First-principles data

MACE-MPA-0 (machine-learned potential) gives LiFeF4 (I41/amd) (remark: not the ground state) a volume per atom of 11.6 Å^3/atom.

MACE-MPA-0 (machine-learned potential) predicts that Al5ZnO8 (F-43m) has a volume per atom of 9.5 Å^3/atom.

PET-OMat-S (machine-learned potential) predicts that VGeO4 (I41md) has a volume per atom of 10.0 Å^3/atom.

GGA-PBEsol gives Hf2TiN3 (P-3m1) (-4.5% biaxial strain in the (0001) plane) a volume per atom of 10.2 Å^3/atom.

PBE+D3(BJ) predicts that hexagonal zinc silicon nitride (ZnSiN2) (P-6m2, #187) has a volume per atom of 11.5 Å^3/atom.

GGA-PBEsol gives monoclinic TaCo4Ni3Si4 (Pm, #6) a volume per atom of 11.2 Å^3/atom.

DFT-LDA predicts that Ga4AlP2As3 (R3m) (+1% biaxial strain in the (0001) plane) has a volume per atom of 21.5 Å^3/atom.

GGA-PBEsol predicts that tetragonal beryllium (Be) (P42/mnm, #136) has a volume per atom of 8.0 Å^3/atom. Measurements on Be (P63/mmc) find a volume of 8.11 Å³/atom (diffraction).